First-principles data

Task: estimate the PBEsol result for NaCsGeF6 in F-43m, cubic.
Answer: theoretical minimum direct band gap 5.780 eV

When CdTe (P63mc) is measured, the band gap is 1.47 eV (film, UV-Vis absorption).
Q: What does PBEsol give for wurtzite CdTe in P63mc?
A: The theoretical minimum direct band gap is 0.684 eV.

As measured, unstrained CdO (cubic, Fm-3m) has a smallest direct gap of 2.27 eV.
Q: What does SCAN give for zinc-blende cadmium oxide (-2% (110) biaxial strain) (remark: doubtful: the gap is so narrow that the bands may be crossed or inverted)?
A: The theoretical minimum direct band gap is 0.035 eV.

As measured, Ga2AlN3 (alloy, P63mc) has a band gap of 4.09 eV (film, photoluminescence peak).
Q: What does vdW-DF-cx give for Ga2AlN3 in Cc, monoclinic (-1% (001) biaxial strain)?
A: The theoretical minimum direct band gap is 2.465 eV.

Q: What does PBE0@PBE give for HfWO5 in Pmn21, orthorhombic?
A: The theoretical minimum direct band gap is 3.049 eV.

Measurements on Cu2O (Pn-3m) find a band gap of 2.06 eV (cuprite).
Q: What does MS2 give for cuprite (cuprous oxide)?
A: The theoretical minimum direct band gap is 0.721 eV.

Measurements on Mg0.2Zn0.8O (alloy, Fm-3m) find a smallest direct gap of 4.73 eV (film, abstract says band gap).
Task: estimate the PBEsol result for ordered Mg0.2Zn0.8O in R3m, rhombohedral (under 20 GPa).
Answer: theoretical minimum direct band gap 1.061 eV

Task: estimate the PW91 result for Cu4SiCO6 in C2, monoclinic (under 8 GPa).
Answer: theoretical minimum direct band gap 1.516 eV

Task: estimate the HSE06@PBE result for GeSi2O6 in C2 (-1.2% uniaxial strain along [001]).
Answer: theoretical minimum direct band gap 6.878 eV

Task: estimate the r2SCAN result for otavite (cadmium carbonate) in R-3c, rhombohedral (+0.75% (10-10) biaxial strain).
Answer: theoretical minimum direct band gap 4.311 eV

Q: What does HSE06@PBE give for MgPbGe2N4 in Cm, monoclinic?
A: The theoretical minimum direct band gap is 2.472 eV.

Task: estimate the r2SCAN result for HgMgS2 in P3m1.
Answer: theoretical minimum direct band gap 1.184 eV

Task: estimate the r²SCAN+rVV10 result for ordered Hf0.5Zr0.5Se2 in C2/m, monoclinic (+1.5% (100) biaxial strain).
Answer: theoretical minimum direct band gap 0.703 eV

Task: estimate the rev-vdW-DF2 result for GeBiSb3Se7 in P3m1, trigonal (remark: doubtful: the gap is so narrow that the bands may be crossed or inverted).
Answer: theoretical minimum direct band gap 0.052 eV

Experimentally, unstrained GeO2 (rutile, P42/mnm) has a band gap of 4.68 eV (10 K, optical absorption).
Task: estimate the WC result for rutile GeO2 in P42/mnm (-3.6% uniaxial strain along [001], other dimensions held).
Answer: theoretical minimum direct band gap 2.191 eV

Task: estimate the PBE0@PBE result for beta-germanium nitride (initialized in the P63/m phase).
Answer: theoretical minimum direct band gap 4.051 eV

Task: estimate the GFN1-xTB (tight binding) result for Zr3PtS8 in R-3m, rhombohedral.
Answer: theoretical minimum direct band gap 0.724 eV

Task: estimate the HSE06@PBE result for BaCaF2Cl2 in P4mm, tetragonal.
Answer: theoretical minimum direct band gap 6.509 eV

Experiment gives Al1.5Ga0.5O3 (alloy, R-3c) a band gap of 7.88 eV (film, XPS energy-loss onset).
Q: What does HSE06@PBE give for ordered Al1.5Ga0.5O3 in Cm, monoclinic?
A: The theoretical minimum direct band gap is 5.679 eV.

Task: estimate the GW (G0W0 from PBE) result for LaYAl2O6 in R32, rhombohedral (+2.4% (0001) biaxial strain).
Answer: theoretical minimum direct band gap 6.788 eV

Task: estimate the PBE0@PBE result for ordered Ge0.5Si0.5O2 in Cmmm, orthorhombic (uniaxial strain ε = +1.2% along [001]).
Answer: theoretical minimum direct band gap 5.749 eV

Q: What does HSE06 give for Mg4Sn3SiN8 in P3m1, trigonal?
A: The theoretical minimum direct band gap is 0.874 eV.

Q: What does GW (G0W0 from PBE) give for tetragonal SrC2 in I4/mmm (+3% uniaxial strain along [110])?
A: The theoretical minimum direct band gap is 4.382 eV.

Q: What does PBEsol give for manganese aluminate spinel (-0.8% (001) biaxial strain)?
A: The theoretical minimum direct band gap is 2.304 eV.

Experimentally, unstrained GeS (Pnma) has a smallest direct gap of 1.6 eV (single crystal, room-temperature absorption).
Task: estimate the rSCAN result for alpha-germanium monosulfide (+2% (100) biaxial strain).
Answer: theoretical minimum direct band gap 1.736 eV

Q: What does AM05 give for LuInO3 in Pnma, orthorhombic?
A: The theoretical minimum direct band gap is 2.506 eV.

Q: What does r2SCAN give for Pb3SnTi2O9 in Cmmm, orthorhombic (under 1.5 GPa)?
A: The theoretical minimum direct band gap is 2.764 eV.

Q: What does PBE0@PBE give for Li4YTaO6 in C2, monoclinic (uniaxial strain ε = +2.4% along [100])?
A: The theoretical minimum direct band gap is 6.596 eV.

Q: What does HSE06@PBE give for BaCO3 in P63/mmc?
A: The theoretical minimum direct band gap is 6.209 eV.

Q: What does HSE06@PBE give for TaNbO5 in Pmn21, orthorhombic (-0.75% (010) biaxial strain)?
A: The theoretical minimum direct band gap is 4.779 eV.

Task: estimate the PBEsol result for pyrochlore lutetium titanate (under 4 GPa).
Answer: theoretical minimum direct band gap 2.602 eV

Task: estimate the PBE result for Al3As2PO12 in C2.
Answer: theoretical minimum direct band gap 4.152 eV